| formula | symmetry | system | observed | functional | remark | result |
|---|---|---|---|---|---|---|
| Bi$_{2}$MgMnO$_{6}$ | P2$_{1}$/c | - | - | r²SCAN+U | - | average volume per atom 11.7 Å3/atom |
| CuAu-ordered GaAs$_{0.5}$P$_{0.5}$ | - | - | GaAs0.5P0.5 (alloy, F-43m): band gap = 2.0 eV (300 K) | G0W0 with the Wannier-Mott model (from r²SCAN) | with the binding by the Wannier-Mott model | calculated optical energy gap from BSE on top of G0W0 2.03 eV |
| TlScS$_{2}$ | P6$_{3}$/mmc | - | band gap = 1.51 eV (optical) | r²SCAN+rVV10 | - | calculated VBM–CBM gap 1.16 eV |
| rock-salt MgS | Fm-3m | N on S's site | - | r²SCAN, against HSE06's band edges | - | donor CTL below the CB minimum 3.04 eV; acceptor level above the VBM 0.76 eV; depth of the deepest CTL from the closest band edge 0.76 eV |
| Ag13Au3 | Amm2 | (111) surface | - | r2SCAN | - | adsorption energy E$_{ads}$ of O at the r2SCAN level 1.848 eV; DFT-r2SCAN OOH adsorption energy 3.83 eV; r2SCAN adsorption energy of O relative to that of OOH -1.98 eV |
| scandium(III) sulfide | Fddd | - | - | G0W0@r²SCAN, before the exciton | - | calculated fundamental gap from G0W0 without electron–hole interaction 2.51 eV |
| Sc$_{2}$SiTe (10-14) | R-3m | - | - | r²SCAN+rVV10 | - | surface formation energy 0.83 J/m² |
| Cu6AuGe | P-6m2 | - | - | r2SCAN | - | modulus of rigidity 45 GPa; Young's modulus E 123 GPa |
| paraguanajuatite (bismuth selenide) | - | - | density = 7.4 g/cm³ (trigonal) | rev-vdW-DF2 | - | ρ 7.47 g/cm3; energy above the convex hull of competing phases -68 meV/atom |
| chalcopyrite cadmium germanium phosphide | - | - | formation enthalpy = -97.2 kJ/mol, or -0.252 eV/atom | HSE06+D3 | - | formation energy from the elements -0.13 eV atom⁻¹ |
| V15GeP64 | C2 | - | - | r2SCAN | - | average volume per atom 16.7 Å3/atom |
| AuInSe$_{2}$ | I-42m | - | - | HSE06 | - | calculated E$_{g}$ (direct) 2.72 eV |
| Sc6TcPd5 | Cmmm | (010) surface | - | r2SCAN | - | surface formation energy 1.27 J/m² |
| BeSiAsP | Cc | - | - | HSE06 | - | magnetic moment 0.00 μ_B/atom |
| nickel orthosilicate olivine | - | - | volume = 10.11 Å³/atom (diffraction) | r²SCAN+U | - | average volume per atom 10.2 Å3/atom |
| CdAsP | Pna2$_{1}$ | - | - | an optimally tuned hybrid with spin-orbit coupling | - | calculated VBM–CBM gap 1.89 eV |
| C6H9AsO6 | R3c | - | - | r2SCAN | - | formation energy from the elements -0.65 eV atom⁻¹ |
| barium yttrium oxide | Pnma | - | - | r2SCAN | - | ρ 5.77 g/cm3; energy above the convex hull of competing phases -29 meV/atom; cohesive energy 6.68 eV atom⁻¹ |
| alpha-tetraphosphorus tetrasulfide | - | - | - | r²SCAN+rVV10 | - | bulk elastic modulus 13 GPa |
| Sr$_{3}$In$_{3}$Al | Imm2 | - | - | r²SCAN+rVV10 | - | magnetic moment 0.00 μ_B/atom |
| ScGe | Cmcm | (111) surface | - | r2SCAN | - | vacuum work function 4.15 eV |
| Tb2SBr2 | R-3m | (0001) surface | - | r²SCAN+D4 | - | surface formation energy 0.09 J/m² |
| perovskite lutetium nickelate (101) | Pnma | - | - | r2SCAN | - | surface formation energy 1.77 J/m² |
| Hf$_{3}$Rh$_{4}$Si$_{4}$ (121) | Immm | - | - | r2SCAN | on (121), with the saddle 0.81 eV below the gas | r2SCAN activation energy for H$_{2}$O dissociation from the gas phase 0.00 eV |
| CeTiGe | P4/nmm | - | - | r2SCAN | - | magnetic moment 0.85 μ_B/atom |
| MgMoN2 | P63/mmc | - | - | r2SCAN | - | ρ 6.39 g/cm3; energy above the convex hull of competing phases -222 meV/atom; cohesive energy 5.30 eV atom⁻¹ |
| SrCaCrNbO$_{6}$ | Pc | neutral vacancy on the oxygen sublattice | - | r²SCAN+U | - | change in net spin moment caused by a single vacancy 0.00 Bohr magnetons |
| 211 MAX phase Zr$_{2}$AlC | - | nitrogen interstitial defect | - | r2SCAN | - | binding energy E$_{b}$ of one inserted N atom 1.76 eV; V(host + one N atom) − V(host) 0.7 Å³; net cell magnetic moment change ΔM for one added N atom 0.00 Bohr magnetons |
| La$_{2}$RhGe$_{3}$ | P6/mmm | - | - | r2SCAN | - | bulk elastic modulus 88 GPa |
| Ag16Zn8TiSi7Se32 | I-4 | - | - | r²SCANh | - | formation energy from the elements -0.55 eV atom⁻¹ |
| Y3SiN2 | P63/mmc | (20-21) surface | - | r2SCAN | - | surface formation energy 1.17 J/m² |
| Li3Mn3Ti2O10 | C2/m | - | - | r²SCAN+U | - | average volume per atom 10.5 Å3/atom |